DFT results

When unstrained NiWO4 (P2/c) is measured, the ordered moment is 2.25 μB (single crystal, for Ni, single-crystal neutron diffraction). r2SCAN predicts that NiWO4 (space group P2/c) (+2% uniaxial strain along [100]) (remark: not the ground state) has a largest local magnetic moment (spin contribution) of 1.651 μ_B, an E_strain of 2.163 meV/atom and a uniaxial stress (+ tensile, − compressive) of 3.300 GPa.
r2SCAN predicts that EuCo2As2 (space group I4/mmm) has a largest local magnetic moment (spin contribution) of 6.459 μ_B.
r2SCAN predicts that CaRuO2S (space group #123) (remark: doubtful) has a largest local magnetic moment (spin contribution) of 0.611 μ_B.
PBE gives LuNiFeO4 (space group #160) ((0001) plane strained biaxially by +2.4%) a largest local magnetic moment (spin contribution) of 2.957 μ_B and a mean biaxial stress (tension positive) of 4.183 GPa.
PBE+U predicts that AgNiVO4 (space group Pnma) has a largest local magnetic moment (spin contribution) of 1.800 μ_B.
PBEsol predicts that CaMn2As2 (space group #164) ((0001) plane strained biaxially by +1%) has a largest local magnetic moment (spin contribution) of 3.542 μ_B.
PBEsol gives ScBi2FeO6 (space group #146) ((0001) plane strained biaxially by -1%) a largest local magnetic moment (spin contribution) of 3.937 μ_B, an E_strain of 2.613 meV/atom and a mean biaxial stress (tension positive) of -3.000 GPa.
PBE+U predicts that EuCoO2 (space group #55) has a largest local magnetic moment (spin contribution) of 6.690 μ_B.
PBE predicts that EuAg5 (space group #191) (biaxially strained by +1% in the (0001) plane, cell otherwise fixed) has a largest local magnetic moment (spin contribution) of 6.614 μ_B, an E_strain of 1.610 meV/atom and a mean biaxial stress (tension positive) of 1.298 GPa.
r2SCAN gives AuCoAsO4 (space group #14) a largest local magnetic moment (spin contribution) of 2.660 μ_B.
LDA gives scacchite (MnCl2) (space group R-3m) (remark: not the ground state) a largest local magnetic moment (spin contribution) of 4.301 μ_B.
PBE gives Hf2TaTiO8 (space group #115) a largest local magnetic moment (spin contribution) of 0.553 μ_B.
RPBE predicts that cubic perovskite TlNiF3 has a largest local magnetic moment (spin contribution) of 1.621 μ_B.
r2SCAN predicts that Li2CaMn3O8 (space group #166) has a largest local magnetic moment (spin contribution) of 2.544 μ_B.
LAK predicts that Mn2ZrTiO6 (space group #146) has a largest local magnetic moment (spin contribution) of 4.367 μ_B.
PBEsol gives Sb2FeGaO6 (space group #146) (biaxially strained by -3% in the (0001) plane, cell otherwise fixed) a largest local magnetic moment (spin contribution) of 3.898 μ_B, an E_strain of 22.49 meV/atom and a mean biaxial stress (tension positive) of -10.03 GPa.
r2SCAN gives LiFe5F12 (space group #65) a largest local magnetic moment (spin contribution) of 3.970 μ_B.
As measured, MnS (α, Fm-3m) has an ordered moment of 5 μB (for Mn, low temperature, neutron diffraction). r²SCAN+rVV10 gives MnS (space group #119) a largest local magnetic moment (spin contribution) of 4.244 μ_B.
PBE predicts that hexagonal BaVSe3 (space group P63/mmc) (+2% biaxial strain in the (0001) plane) (remark: doubtful: the k-mesh, or the interpolation on it, may be too coarse) has a largest local magnetic moment (spin contribution) of 0.988 μ_B.
PBE gives Bi2RuAlO6 (space group #225) (external pressure of 8 GPa) (remark: doubtful) a largest local magnetic moment (spin contribution) of 0.028 μ_B.
HSE06 gives W3CrN4 (space group #12) (external pressure of 10 GPa) a largest local magnetic moment (spin contribution) of 2.193 μ_B.
PBE+U gives EuClI (space group #62) a largest local magnetic moment (spin contribution) of 6.740 μ_B.
PBE+U gives Ba5V2Cr3O14 (space group P3m1) a largest local magnetic moment (spin contribution) of 2.870 μ_B.
PBE predicts that Hf9Mn4P (space group #194) has a largest local magnetic moment (spin contribution) of 1.170 μ_B.